{"formula": "BN", "sg": "P-6m2, no. 187", "case": "point defect O_N (site 1 of 2), 1 in 24", "xc": "MACE-MPA-0 (machine-learned potential)", "remark": "doubtful: it includes the strain energy of another functional's geometry", "energy of substitution [eV]": -0.9}
{"formula": "β-GaS", "sg": "P63/mmc", "xc": "LDA", "mean atomic volume [Å³/atom]": 21, "measured": "volume 21.57 Å³/atom (diffraction)"}
{"formula": "ordered GaAs0.75P0.25", "sg": "P-43m, no. 215", "xc": "LDA", "mixing enthalpy with respect to F-43m GaP and F-43m GaAs [meV/atom]": 5.671}
{"formula": "RuZrSrBaO6", "sg": "F-43m, no. 216", "xc": "LAK", "remark": "doubtful: it includes the strain energy of another functional's geometry", "formation energy per atom [eV atom⁻¹]": -2.9}
{"formula": "WNbSi4", "sg": "P-1, no. 2", "xc": "r2SCAN", "mean atomic volume [Å³/atom]": 14}
{"formula": "InGaS2", "sg": "R3m", "case": "sheet, 2 layers", "xc": "HSE06@PBE", "remark": "doubtful", "ionisation energy [eV]": 6.8}
{"formula": "body-centered cubic Mo", "case": "(1 1 0) surface, 6.7 Å film", "xc": "spline MEAM (force field)", "surface energy [J m-2]": 2.6, "measured": "Mo (bcc, Im-3m): mean surface energy 2.2 J/m²"}
{"formula": "MoSi3C4", "sg": "P3m1, no. 156", "case": "(11-20) surface, 4.7 Å film", "xc": "PET-OMAD-S (machine-learned potential)", "surface energy [J m-2]": 2.4}